formula  space group  case  experiment  method  remark  result
Sn2Se3Te  P-6m2  -  -  DFT-LDA  -  atomic volume 25.5 Å3/atom
tetragonal Ag₂GaBSe₄  I-4, no. 82  -  -  DFT (r2SCAN)  -  mass per unit volume 5.785 g/cm3; average nearest-neighbor distance 2.267 Å; unit cell dimension a 5.884 Å; length of lattice vector c 10.15 Å; mean nearest-neighbor distance d_NN(Se) 2.078 Å
NaLiMgSe2  P3m1  -  -  DFT (r2SCAN)  -  formation energy -1.44 eV/atom
CdO  F-43m  -  CdO (Fm-3m): volume = 12.94 Å³/atom (diffraction)  DFT (PBEsol)  -  atomic volume 16.3 Å3/atom
cubic HfGa₇  Fm-3m, no. 225  -  -  DFT (r2SCAN)  -  unit cell dimension a 8.225 Å; mass per unit volume 7.957 g/cm3; average nearest-neighbor distance 2.908 Å
hexagonal CaPt₃B₂  P6/mmm, no. 191  -  -  hybrid DFT (HSE06)  -  computed band gap E_g 0.00 eV
orthorhombic TiNi₂  Cmcm, no. 63  -1% strain applied along the [010] axis  -  MEAM (force field)  doubtful: it relaxed to a cell whose proportions differ from the given one's by over 8%  strain energy 0.614 meV atom⁻¹; applied uniaxial stress (σ > 0 for tension) -1.538 GPa
orthorhombic Mg₂VO₃  Immm, no. 71  -  -  DFT (PBEsol)  -  hole effective mass (harmonic mean over directions) 1.983 m0; G_VRH 119.0 GPa; Young's modulus E in the Hill approximation 290.3 GPa; largest local spin magnetic moment μ_spin 2.059 μ_B; Poisson's ratio ν_H in the Hill approximation 0.219; longitudinal acoustic velocity (polycrystalline average) 8.704 km/s
Mo3AlGa2Sb3  Fmm2  -  -  HISS  -  density of states within about 0.2 eV of the Fermi energy 0.040 states/eV per atom
trigonal W₂Re₂S₇Se  P3m1, no. 156  -  -  HISS+SOC  -  computed band gap E_g 0.00 eV
hexagonal N  P6₃/mmc, no. 194  +1.5% strain applied along the [11-20] axis  N2 (Pa-3): optical gap = 8.5 eV (film, 6 K, VUV absorption)  r²SCAN+D3(BJ)  -  computed band gap E_g 7.38 eV
monoclinic KBrF₂  C2/m, no. 12  -  -  DFT-LDA  -  atomic volume 21.9 Å3/atom